DFT results

Task: estimate the DFT (PBE) result for CuBiTe2 (P3m1, no. 156).
Answer: DOS within ~0.2 eV of EF 0.326 states/eV per atom

Q: What does DFT (PBEsol) give for MnFeNi2 (Pmmm, no. 47) (remark: not the ground state)?
A: The lattice parameter along the a axis is 2.442 Å, the b-axis lattice constant is 3.550 Å, the lattice parameter c is 4.901 Å, the theoretical density is 8.916 g/cm^3, the average nearest-neighbor distance ⟨dNN⟩ is 2.442 Å and the minimum first-shell distance around Fe is 2.442 Å.

Q: What does DFT-LDA give for In3As2Sb (P3m1, no. 156) (remark: doubtful: it includes the strain energy of another functional's geometry)?
A: The E_form is -0.14 eV per atom.

Q: What does DFT (PBEsol) give for Hf2VN3 (Immm) (no spin)?
A: The calculated Eg is 0.00 eV.

Task: estimate the rVV10 result for In2B2N3P (P3m1).
Answer: DOS within ~0.2 eV of EF 0.282 states/eV per atom

Q: What does DFT (PBE) give for Ruddlesden-Popper Ba3Zr2S7 (I4/mmm, no. 139) (biaxial ε∥ = -0.8%, (001) plane)?
A: The lattice parameter along the a axis is 4.984 Å, the lattice parameter c is 25.85 Å, the theoretical density is 4.236 g/cm^3, the average nearest-neighbor distance ⟨dNN⟩ is 2.697 Å, the minimum first-shell distance around Zr is 2.494 Å and the distance from Zr to its farthest first-shell neighbor is 2.596 Å.
Experiment gives unstrained Ba3Zr2S7 (I4/mmm) a = 4.998, c = 25.502 Å (295 K).

Q: What does DFT (PBE) give for LaYAl2O6 (P4/mmm, no. 123) (applied [110]–[001] shear of +2.25%)?
A: The E(ε) − E(0) is 2.447 meV atom⁻¹ and the tangential stress is 3.256 GPa.

Q: What does DFT (PBEsol) give for TiSn2Si3O12 (P2, no. 3) (remark: doubtful)?
A: The direction-averaged hole mass mh (harmonic mean) is 6.008 m0.

Task: estimate the DFT-LDA result for delta2-MoN.
Answer: DOS within ~0.2 eV of EF 0.444 states/eV per atom and avg. Fermi velocity vF 7.216 10⁵ m/s

Task: estimate the DFT (PBEsol) result for ZrMoP2 (Imm2, no. 44) (+1.5% uniaxial strain parallel to [001]).
Answer: distance from P to its farthest first-shell neighbor 2.627 Å and strain averaged over the two transverse directions -0.444 %

Q: What does SevenNet-l3i5 (machine-learned potential) give for InGaAl2P4 (R3m, no. 160)?
A: The E_form is -0.47 eV per atom.

Task: estimate the PET-OMAD-S (machine-learned potential) result for Al6P2AsSb3 (Pmm2, no. 25).
Answer: frequency of the lowest Γ-point optical mode (negative values denote imaginary frequencies) 49.77 cm^-1

Q: What does PBE+D3(BJ) give for ScNbS4 (P2/m, no. 10) (biaxial ε∥ = +2.25%, (100) plane)?
A: The DOS within ~0.2 eV of EF is 0.119 states/eV per atom, the E(ε) − E(0) is 8.696 meV atom⁻¹ and the mean in-plane stress σ∥ (positive = tensile) is 3.227 GPa.

Q: What does DFT (PBEsol) give for MnCdC2O6 (R-3, no. 148)?
A: The E_form is -1.43 eV per atom.

Q: What does DFT (PBEsol) give for Pb3Sc2O5F2 (I4/mmm)?
A: The cell volume per atom is 14.8 Å3/atom.

Task: estimate the MACE-MPA-0 (machine-learned potential) result for Hf3ZrMoWN6 (R3, no. 146).
Answer: cell volume per atom 11.5 Å3/atom